PET-OMAD-S (machine-learned potential) gives rhombohedral ordered Ge₀.₂₅Si₀.₇₅ (R3m) (at 0.5 GPa) (remark: without LO-TO splitting) a highest zone-center phonon of 491 cm-1. When Ge0.25Si0.75 (diamond-type random alloy, Fd-3m) is measured, the highest zone-centre phonon is 502 cm⁻¹ (film, 300 K, Raman scattering).
PET-OMat-S+D3(BJ) (machine-learned potential) predicts that Mg2SnSiN4 (I-4) (+1.5% biaxial strain in the (001) plane) has a volume of 12 Å³/atom.
SCAN gives monoclinic ordered PtGe₀.₂₅Si₀.₇₅ (P2₁) (remark: doubtful: it includes the strain energy of another functional's geometry) a formation energy of -0.8 eV/atom.
vdW-DF-cx gives AuCu3Sn4 (P2/m) (+1.5% uniaxial strain along [100]) (remark: doubtful: the k-mesh, or the interpolation on it, may be too coarse) a density of states within about 0.2 eV of the Fermi level of 0.336 states/eV per atom.